Simulation summary

With r2SCAN, we obtain for the (100) ScAl2Si surface in I-4m2, tetragonal (3.9 Å film) a surface energy γ of 1.27 J/m^2.

Calculations on a neutral Hf vacancy in HfTiMo2N4 in C2/m (32-atom cell, from the pure elements) with HSE06 (remark: doubtful: it includes the strain energy of another functional's geometry) yield a ΔEf of 2.92 eV.

With r2SCAN, we obtain for Cs2MgMnF6 in P4/mmm, tetragonal a K0 of 72 GPa.

Calculations on a neutral Sb-on-Al antisite (site 3 of 3) in In2Al3As3Sb2 in Imm2, orthorhombic (50-atom cell, from the pure elements) with r2SCAN yield a ΔEf of 2.31 eV.

With PBEsol, we obtain for the (001) surface of Sr2Rh3Sb4 in Fmmm (19.9 Å film) a work function of 3.63 eV.

Calculations on the (11-20) LaTiNi2Ge2 surface in P-3m1, trigonal (6.1 Å film) with r2SCAN yield an electronic density of states near the Fermi level (within about 0.2 eV) of 1.016 states/eV per atom.

Calculations on SrSiV2O8 in P-3, trigonal with PBEsol yield a K0 of 79 GPa.

With PBEsol, we obtain for the (110) Sc3PdAg2 surface in P4/mmm, tetragonal (9.4 Å film) a work function of 3.56 eV.

With HSE06, we obtain for a neutral Cr vacancy (site 1 of 3) in Cr3HfTi2N6 in P3m1 (48-atom cell, from the pure elements) (remark: doubtful: it includes the strain energy of another functional's geometry) a ΔEf of 1.05 eV.

Measurements on undoped LaTaN2O (C2/m) find a band gap of 1.99 eV (powder, diffuse reflectance). With DD-PBE0, we obtain for Lu substituting for La (8-fold site) in LaTaN2O in Pmc21 (1 in 8) a theoretical widest gap in the density of states around EF of 1.915 eV and a theoretical occupied-unoccupied gap of 1.915 eV.

Calculations on InSbNb2O8 in C2, monoclinic with PBEsol yield an atomic volume of 12.0 Å³ per atom.

Calculations on K2LiNiF6 in Fm-3m, cubic with HSE06 yield a largest on-site spin moment of 0.873 μB.

With r²SCAN+D3(BJ), we obtain for Ga substituting for Si in SiS2 in P21/c (1 in 12) a lattice parameter along the a axis of 6.226 angstrom, a unit cell dimension b of 7.744 angstrom, a unit cell dimension c of 5.865 angstrom, a mean dopant-site bond length (CN = 4) of 2.273 angstrom and a relative change in volume per atom of 0.024 %.

Calculations on Cu2HfSe2Te in C2/m, monoclinic with optB88-vdW yield a theoretical minimum direct band gap of 0.611 eV.

Calculations on the (101) surface of Cu2ZnCl4 in I-42m (4.7 Å film) with PBEsol yield an EA of 3.47 eV.

Calculations on a neutral In monovacancy (next to 2 In and 8 La) in La5In3 in C2/c, monoclinic (32-atom cell) with r2SCAN yield an average displacement of first-nearest-neighbor atoms away from the defect site of 0.043 angstrom and a maximum change in position of a host atom of 0.133 angstrom.

With LDA, we obtain for a neutral C monovacancy (site 1 of 5) in TiMo2Si2C5 in P3m1, trigonal (40-atom cell) an electronic density of states near the Fermi level (within about 0.4 eV) of 0.523 states/eV per atom.

With r2SCAN, we obtain for a substitutional In impurity at the Al site (4-fold site) in CaPtAl4 in P21/m, monoclinic (1 in 16) a lattice parameter along the a axis of 4.217 angstrom, a unit cell dimension b of 6.867 angstrom, a unit cell dimension c of 8.173 angstrom, a mean dopant-site bond length (CN = 4) of 2.740 angstrom and a relative change in volume per atom of 1.795 %.

Calculations on Te substituting for Sc in YScO3 in Pnma (1 in 8) with PBEsol yield a net magnetic moment of the simulation cell (spin only) of 1 μB.

Calculations on a neutral Pd interstitial in AuCu3-type NpPd3 (32-atom cell, Pd-rich) with MACE-MPA-0 (machine-learned potential) yield a ΔEf of 1.30 eV.

Calculations on the (010) Sc6O5 surface in C2/m, monoclinic (14.1 Å film) with mTASK yield an electronic density of states near the Fermi level (within about 0.2 eV) of 0.462 states/eV per atom.

With HSE06, we obtain for the (001) Mn2Pd6Ag surface in C2/m, monoclinic (7.8 Å film) (remark: not the ground state) a net spin moment of 1.11 μB per atom.

Calculations on the (110) Y3Zn2Si4 surface in C2/m, monoclinic (11.3 Å film) with PBEsol yield an electronic density of states near the Fermi level (within about 0.2 eV) of 0.426 states/eV per atom.

Calculations on the (11-20) surface of Y2Ni2Te in P-6m2 (8.0 Å film) with MS1 yield a work function of 3.57 eV.